Computed values

DFT-r2SCAN run on orthorhombic BaBe2O3 (Cmcm, no. 63) finished: cell volume per atom = 14 Å³/atom
r2SCAN+rVV10 run on LaPd4ThS8 (I-4) finished: cell volume per atom = 20 Å³/atom
r2SCAN+rVV10 run on MgCdSi2As4 (I-4) finished: cell volume per atom = 23 Å³/atom
DFT-r2SCAN run on Re2N3 (Cmcm) finished: cell volume per atom = 11 Å³/atom
DFT-r2SCAN run on rhombohedral Gd4HfN5 (R-3m, no. 166) finished: cell volume per atom = 14 Å³/atom
DFT-r2SCAN run on trigonal MgTa2O6 (P-31m, no. 162) finished: cell volume per atom = 12 Å³/atom; vs expt.: MgTa2O6 (P42/mnm): volume = 11.38 Å³/atom (diffraction)
DFT-r2SCAN run on Hf2ReIr (Fm-3m) finished: cell volume per atom = 17 Å³/atom
r2SCAN+rVV10 run on tetragonal Nb3W2Si3C (P4/mmm, no. 123) finished: cell volume per atom = 14 Å³/atom
DFT-r2SCAN run on orthorhombic AgTiRuO6 (Cmmm, no. 65) finished: cell volume per atom = 11 Å³/atom
DFT-r2SCAN run on monoclinic Mg2SbN3 (C2/m, no. 12) finished: cell volume per atom = 11 Å³/atom
r2SCAN+rVV10 run on Li3YSb2 (P-3m1) finished: cell volume per atom = 21 Å³/atom
r2SCAN+rVV10 run on Ba2LaTh2Sb3S2 (I4/mmm) finished: cell volume per atom = 32 Å³/atom
DFT-r2SCAN run on cubic Sc26Zn27 (Pm-3m, no. 221), non-spin-polarized finished: cell volume per atom = 19 Å³/atom
DFT-r2SCAN run on monoclinic TaMo7N12 (Cm, no. 8) finished: cell volume per atom = 11 Å³/atom
r2SCAN+U run on cubic LiFe5O8 (P4332, no. 212) finished: cell volume per atom = 10 Å³/atom; vs expt.: volume = 10.28 Å³/atom (diffraction)
DFT-r2SCAN run on cubic Pt3Cu4Be16Ge (P-43m, no. 215) finished: cell volume per atom = 9 Å³/atom